* Mg10Si3O14(OH)4 (space group #34): r2SCAN0 theoretical band gap 8.59 eV
* ZnSb2O6 (space group #136), r2SCAN-optimized structure: HLE17 theoretical band gap 1.11 eV [measured: band gap = 3.35 eV (powder, UV-vis diffuse reflectance)]
* rock-salt LuN, r2SCAN-optimized structure: PBE0 theoretical band gap 1.49 eV [measured: band gap = 1.6 eV (rock-salt)]
* KI (space group Fm-3m), on the r2SCAN+rVV10 structure: G₀W₀@PBE theoretical band gap 6.25 eV [measured: band gap = 6.1 eV]
* vacancy-ordered double perovskite Cs2TeI6: r2SCAN+rVV10, corrected for spin-orbit coupling theoretical band gap 1.23 eV [measured: optical gap = 1.59 eV (approximate, UV-visible diffuse reflectance)]
* KCu3S2 (space group C2/m), on the r2SCAN structure: r2SCAN's gap plus its shift to 300 K, by r2SCAN's harmonic phonons, and in part a learned potential's expansion of a structure that it relaxed and DFT didn't theoretical band gap 0.65 eV [measured: band gap = 1.46 eV (powder, UV-vis absorption)]
* chalcopyrite LiInTe2, at the r2SCAN+rVV10 geometry: G₀W₀@r2SCAN, plus r2SCAN's shift by spin-orbit coupling theoretical band gap 2.49 eV [measured: band gap = 1.5 eV (tetragonal, direct)]
* α-Cr2O3, r2SCAN+U relaxed structure: G₀W₀@r2SCAN+U with spin-orbit coupling theoretical band gap 3.89 eV [measured: band gap = 3.3 eV (crystalline)]
* K3NaSn3Se8 (space group P4/nbm), on the r2SCAN+rVV10 structure: PBE0 theoretical band gap 3.07 eV [measured: K3NaSn3Se8 (tetragonal): band gap = 2.2 eV]
* Cs3Bi2Br9 perovskite, at the r2SCAN+rVV10 geometry: CAM-B3LYP theoretical band gap 5.60 eV [measured: optical gap = 2.84 eV (at the exciton peak, at room temperature, by spectroscopic ellipsometry, on a single crystal)]
* alpha-Sb5O7I, at the r2SCAN+rVV10 geometry: G₀W₀@PBE theoretical band gap 4.00 eV [measured: optical gap = 3.3 eV (2MC, single crystal, 298 K, optical absorption edge)]
* CrCl3 (space group C2/m), on the r2SCAN+U+rVV10 structure: PBEsol+DMFT at 600 K, paramagnetic theoretical band gap 2.00 eV [measured: optical gap = 3.1 eV (monoclinic layered, optical transmission)]
* LaPdBi (space group #216): SCAN theoretical band gap 0.42 eV [measured: band gap = 0.05 eV (polycrystal, Arrhenius slope of high-temperature resistivity)]
* distorted rutile MoO2: DFT-PBE theoretical band gap 0.00 eV
* Hg7InS6Cl5 (space group #2), at the r2SCAN+rVV10 geometry: G₀W₀@HSE06 theoretical band gap 3.05 eV [measured: Hg7InS6Cl5 (triclinic): band gap = 2.54 eV]
* α-ThSi2-type LaSi2: AM05 theoretical band gap 0.00 eV [measured: band gap = 0 eV (a metal, no gap)]